Computed values

[r²SCAN] W2PdPtNi2 (space group P4mm): average volume per atom = 13.7 Å3/atom
[SCAN] CsCuF4 (space group P4/mmm): E_form = -2.17 eV/atom
[LDA] WV2S2Se4 (space group P3m1, no. 156): calculated VBM–CBM gap = 0.00 eV
[mBJ] InVO4-V, +2% biaxial strain in the (100) plane: hole eff. mass (directional harmonic avg.) = 1.621 m0
[HSE06] ZnTl3AsSe4 (space group P1, no. 1), -0.5% biaxial strain in the (001) plane: average volume per atom = 29.2 Å3/atom
[PBEsol] CaNiCoC2 (space group I-4m2, no. 119): E_form = 0.02 eV/atom
[HSEsol] NiPd5Si3 (space group I-4m2, no. 119), -0.5% uniaxial strain along [100]: calculated VBM–CBM gap = 0.00 eV
[DD-PBE0] 3C-AlN: calculated VBM–CBM gap = 5.02 eV; vs experiment: band gap 5.34 eV (zincblende)
[PBEsol] CaYPd2As2 (space group P-3m1, no. 164): calculated VBM–CBM gap = 0.00 eV
[LDA+U] B1 ZnO: compression modulus = 216 GPa; vs experiment: bulk modulus 191 GPa (powder, 300 K, X-ray P-V-T Birch-Murnaghan fit)
[PBEsol] Ba4SnF10 (space group I4/m, no. 87): me* = 1.19 m0
[PBEsol] Ca2AlBiO6 (space group R3, no. 146): E_form = -2.38 eV/atom
[MACE-MPA-0 (machine-learned potential)] MoCoNiSi6 (space group Imm2, no. 44) (remark: without LO-TO splitting): highest-frequency Γ mode without LO–TO splitting = 361 1/cm
[PBEsol] ZnSnP14 (space group Pnma, no. 62), +3% uniaxial strain along [010]: average volume per atom = 19.4 Å3/atom
[HSE06] Zr4SnC2Se (space group P-6m2, no. 187), -1.5% biaxial strain in the (0001) plane: average volume per atom = 16.7 Å3/atom
[RPA@r²SCAN] CaNa2Se2 (space group P-3m1, no. 164): E_form = -1.65 eV/atom